Calculated properties

Ti3Fe2Si3 (P63/mcm) / PBE / V/N: 13.4 A^3/atom
Co2NiPt (I4/mmm) / PBE / V/N: 12.2 A^3/atom
ordered Sc0.25In0.75N (P3m1), +0.8% biaxial strain in the (0001) plane / PBEsol / V/N: 15.2 A^3/atom
β-antimony dioxide / PBEsol / V/N: 12.7 A^3/atom; vs lab value: volume = 12.66 Å³/atom (diffraction)
tantalum vanadium sulfide (TaVS5) (I4mm) / PET-OMAD-S (machine-learned potential) / V/N: 30.8 A^3/atom
strontium tin sulfide (Sr2SnS4) (Ama2) / PET-MAD-S 1.6 (machine-learned potential) / V/N: 27.2 A^3/atom; vs lab value: volume = 26.61 Å³/atom (diffraction)
GaRe4Y2GeC2 (Amm2) / PBEsol / V/N: 15.8 A^3/atom
TiWO5 (I4mm) / PBE / V/N: 17.8 A^3/atom
In3P2As (P3m1) / PBEsol / V/N: 26.3 A^3/atom
CsInPb2F6 (R3) / PBEsol / V/N: 20.4 A^3/atom
Al-Cu compound AlCu (R-3m), +1% biaxial strain in the (10-10) plane / PBE / V/N: 14.1 A^3/atom; vs lab value: unstrained AlCu (C2/m): volume = 14.03 Å³/atom (diffraction)
molybdenum titanium sulfide (MoTiS4) (P-6m2) / rev-vdW-DF2 / V/N: 18.3 A^3/atom
CuAl5Se8 (F-43m) / PBEsol / V/N: 20.7 A^3/atom
Co-Ag compound CoAg3 (Pmm2) / EAM (force field) / V/N: 15.7 A^3/atom
In2AlSb3 (C222) / PET-OMat-S (machine-learned potential) / V/N: 34.3 A^3/atom
molybdenum aluminum selenide (Mo4AlSe8) (F-43m) / MACE-MPA-0 (machine-learned potential) / V/N: 20.8 A^3/atom